Compound	Symmetry	System	Theory	Remark	Calculated band gap [eV]	lab value
Cs2S3Si	C2/m	under uniaxial strain of -2.25% in the [010] direction	HSE	-	4.0	-
AgCl6NaSn2	R3	-	r²SCAN	-	3.8	-
ordered Hf0.5Ti0.5Nb4	Cmmm	+4.5% biaxial strain in (010), no Poisson relaxation	GGA-PBEsol	-	0.0	-
GaIn2N6Sc3	P-3m1	-	HSE	-	3.0	-
NiPtTaZn	I-4m2	-	GGA-PBEsol	-	0.0	-
anatase-type O2Sn	I4_1/amd	-	LC-ωPBE	-	8.9	O2Sn (rutile, P42/mnm): band gap 3.5 eV
FeHfIrTl	F-43m	-	PBEsol+SOC	-	0.0	-
ordered In0.5Ga0.5As0.25P0.75	R3m	under 1 GPa	r2SCAN0	-	1.6	-
ordered SnS1.5Te0.5	Pmn2_1	-	OFR2	-	0.0	-
Ni2Si3	Immm	fixed Al3Ni2 cell	DFT-LDA	-	0.0	-
CHfSiZr	Pmn2_1	-	optB88-vdW	-	0.0	-
Ba6HfO8	Fm-3m	-	HSEsol	-	3.8	-
MoTa3	Cmcm	fixed V3Mo cell	r²SCAN	-	0.0	-
ordered MnS0.75Te0.25	Cm	-	GGA-PBEsol	not the ground state	0.0	-
BeP3SbSi2Zn	P1	-	r²SCAN	-	1.1	-
Ti3InN	Pm-3m	+3% uniaxial strain along [001]	GGA-PBEsol	-	0.0	-
Ag2AsO8PSr2	Amm2	-	r2SCAN0+SOC	-	4.5	-
IrRuW2	P4/mmm	-	HSE	-	0.0	-
ordered Mg0.5Zn0.5Te	P-4m2	+1% (100) biaxial strain	HSE	-	2.4	-
ZnCd5Te6	P31m	-	evGW0@r2SCAN	-	1.9	-
ordered Sn0.5Ge0.5	Imm2	-	r²SCAN	-	0.0	-
Ag2Ga2GeO6	C2/m	under 6 GPa	HSE	-	2.6	-
Cs2SrMnI2Br4	I4/mmm	-	M06-SX	-	4.8	-
CrB-type NbB	Cmcm	+4.5% shear strain between [001] and [010]	SCAN+rVV10	-	0.0	unstrained NbB (Cmcm): band gap 0 eV (a metal, no gap)
Mn3S2Te2Zn	Pm	+1.2% [001]/[010] shear strain	HSE	-	2.2	-
Cl6PoRb2	Fm-3m	-	HISS	-	4.4	-
Al5GaN6	P31m	-	DD-RSH-CAM	-	5.9	-
CaNPd	P4_2/mmc	fixed CaNiN cell	HSE	-	0.0	-
RuSn2	I4/mcm	-0.8% (100) biaxial strain	revTPSS	-	0.0	-
KRhSe2	R3m	-1.5% (0001) biaxial strain	HSE12	doubtful: the k-points may have missed a band edge, or a crossing of bands	2.1	-
ordered Sc0.6Al0.4N	R-3m	-	HSE	-	1.6	-
Cl2V	C2/m	-	HISS	-	5.4	-